When monoclinic Si5Ge7 (Cm, no. 8) is calculated with MACE-MPA-0 (machine-learned potential), the volume is 22.1 Å³ per atom. When orthorhombic Al3Mg (Cmmm, no. 65) (biaxially strained by -3% in the (001) plane) is calculated with DFT (PBEsol) (remark: without LO-TO splitting), the top optical phonon is 363 cm⁻¹. Experiment gives GaSb (F-43m) a bulk modulus of 56.14 GPa (298 K, isothermal). When 2H-gallium(III) antimonide is calculated with PET-OMat-S (machine-learned potential), the bulk modulus is 44 GPa. We ran SevenNet-l3i5 (machine-learned potential) on tetragonal SnGaCo3Mn3 (P4mm, no. 99) and found that its volume is 12.5 Å³ per atom. Experiment gives AgHgAsS3 (Cc) a volume of 21.86 Å³/atom (diffraction). When AgHgAsS3 (Cc) is calculated with DFT (PBEsol), the volume is 21.5 Å³ per atom. When awaruite (FeNi3) (under biaxial strain of -4.5% in the (001) plane, other dimensions fixed) is calculated with PET-OMat-S (machine-learned potential), the energy relative to the unstrained cell is 56.20 meV/atom and the mean in-plane stress, positive in tension is -22.28 GPa. When monoclinic SnSi3C2Ge2 (Cm, no. 8) is calculated with DFT (PBE), the volume is 16.9 Å³ per atom. We ran DFT (r2SCAN) on tetragonal GeScBiTe4 (I-4m2, no. 119) and found that its lattice constant a is 6.078 Å, its lattice constant c is 12.06 Å, its density is 6.239 g/cm³, its mean distance to the nearest neighbour is 2.935 Å, its shortest distance from Sc to its first shell of neighbours is 2.916 Å and its longest distance from Sc to its first shell of neighbours is 3.040 Å. We ran DFT (PBEsol) on orthorhombic TiHfN (Cmmm, no. 65) (uniaxial strain ε = -3% along [010]) and found that its density of states within about 0.2 eV of the Fermi level is 0.452 states/eV per atom, its energy relative to the unstrained cell is 15.27 meV/atom and its uniaxial stress, positive in tension is -12.31 GPa. When rhombohedral ScTiO3 (R3c, no. 161) is calculated with SevenNet-l3i5 (machine-learned potential), the volume is 11.3 Å³ per atom. As measured, LiBaB3S6 (Cc) has a = 15.116, b = 8.824, c = 8.179 Å (diffraction, on the paper's own axes). We ran DFT (PBE) on LiBaB3S6 (Cc) (+1% biaxial strain in the (001) plane) and found that its lattice constant a is 15.36 Å, its lattice constant b is 8.992 Å, its lattice constant c is 8.459 Å, its density is 2.385 g/cm³, its mean distance to the nearest neighbour is 1.992 Å and its shortest distance from B to its first shell of neighbours is 1.783 Å. In experiments on NbSi2 (P6422), a = 4.791, c = 6.588 Å (CrSi2 type) and the density is 5.45 g/cm³ (pycnometric, pycnometry). We ran DFT (r2SCAN) on C40 niobium disilicide (P6422, no. 181) and found that its lattice constant a is 4.794 Å, its lattice constant c is 6.575 Å, its density is 5.674 g/cm³ and its mean distance to the nearest neighbour is 2.575 Å. When tetragonal ordered Si0.5Ge0.5 (I-4m2, no. 119) is calculated with DFT (PBE), the density is 4.843 g/cm³, the mean distance to the nearest neighbour is 2.582 Å, the lattice constant a is 4.972 Å, the lattice constant c is 2.793 Å and the mean distance from the Ge site to its 6 nearest neighbours is 2.653 Å. We ran DFT (PBE) on trigonal Ni2Pd5Co3 (P3m1, no. 156) (under 5 GPa pressure) and found that its change in volume is -2.590 %. We ran DFT (r2SCAN) on WVS2Se2 (P3m1) and found that its density of states within about 0.4 eV of the Fermi level is 0.210 states/eV per atom, its spin polarisation near the Fermi level is -31.17 % and its largest spin moment on one atom is 0.980 μB. We ran DFT (PBEsol) on tetragonal SnTiBa2O6 (P4/mmm, no. 123) (remark: without LO-TO splitting) and found that its top optical phonon is 674 cm⁻¹.